Calculated properties

r2SCAN+rVV10 predicts that a C$_{N}$ center in AsGa$_{4}$NP$_{2}$ (Pm, No. 6) (sublattice concentration 1/4) has a calculated energy gap between occupied and unoccupied states of 0.000 eV.
r2SCAN+D3(BJ) gives AgCaPdSi$_{2}$(1 0 0) (I-4m2, No. 119) (4.2 Å thick film) an electron work function of 3.69 eV.
r2SCAN gives C$_{2}$Si$_{3}$Ta$_{2}$Zr$_{4}$ (C2, No. 5) a bulk modulus B$_{0}$ of 130 GPa.
HSEsol+SOC predicts that the (11-20) surface of LaYPS (R3m) (10.1 Å film) has a calculated electronic band gap of 0.00 eV.
PET-OMat-S (machine-learned potential) gives a Se$_{Si}$ center (site 1 of 2) in alpha-trisilicon tetranitride (P31c, No. 159) (sublattice concentration 1/12) a substitution energy E$_{sub}$ of 7.71 eV.
PBEsol gives HfN$_{4}$Sc$_{3}$ (Cmmm, No. 65) a N(E) within ~0.4 eV of E$_{F}$ of 0.157 states/eV per atom.
MACE-MPA-0 (machine-learned potential) gives Pd$_{3}$PtSi$_{4}$Zr$_{2}$ (C222, No. 21) a Voigt–Reuss–Hill shear modulus of 59.52 GPa, an isotropic Young's modulus in the Voigt–Reuss–Hill (VRH) scheme of 160.0 GPa, a highest Γ-point phonon frequency of the simulation cell of 477.3 1/cm, a Poisson's ratio from the Hill-averaged bulk and shear moduli of 0.344, a longitudinal sound velocity v$_{l}$ (polycrystalline) of 5.428 km/s and a S-wave velocity of the polycrystalline material of 2.646 km/s.
LDA gives a Pb$_{Mo}$ center in beta-molybdenum digermanide (I4/mmm, No. 139) (11.1% Pb-doped) a N(E) within ~0.4 eV of E$_{F}$ of 0.311 states/eV per atom.
optB86b-vdW gives GaNbZn(1 0 0) (P4/nmm, No. 129) (9.2 Å thick film) (remark: doubtful: it includes the strain energy of another functional's geometry) an E$_{surf}$ of 2.14 J/m2.
As measured, undoped AgGaO2 (R-3m) has an optical gap of 2.38 eV (optical onset). HSE06 predicts that a Hg$_{Ag}$ center in alpha-silver gallate (7.69% Hg-doped) (remark: doubtful) has a calculated maximum bandgap in the neighbourhood of the Fermi energy of 1.439 eV.
r2SCAN+D3(BJ) predicts that a neutral V$_{Al}$ center (site 1 of 2) in Al$_{2}$GaN$_{5}$Sc$_{2}$ (R3m, No. 160) (calculated in a cell of 40 atoms) has a M$_{tot}$ per cell of 2.955 Bohr magnetons and a maximum local spin moment of 0.471 Bohr magnetons.
r2SCAN gives Ca substituting for Rb (10-fold site) in Rb3As2 (C2/c) (1 in 18) a N(E) within ~0.4 eV of E$_{F}$ of 0.745 states/eV per atom.
PBEsol predicts that palladium phosphide sulfide(0 0 1) (P2$_{1}$3, No. 198) (11.6 Å thick film) has an ionisation energy of 5.16 eV.
r2SCAN gives a neutral V$_{Al}$ center (site 2 of 2) in Al$_{4}$O$_{7}$Zn (C2/c, No. 15) (calculated in a cell of 48 atoms) an avg. 1NN radial relaxation around the defect (+ outward, − inward) of 0.229 Å and a largest displacement magnitude among host-lattice atoms of 0.430 Å.
HSE06 gives Hf$_{5}$Zn(0 1 0) (Cmmm, No. 65) (19.4 Å thick film) a N(E) within ~0.2 eV of E$_{F}$ of 0.829 states/eV per atom.
HSE06 predicts that AgH$_{4}$KTl$_{2}$ (Imm2, No. 44) has a mean bond length at the K site for 3-fold coordination of 2.807 Å.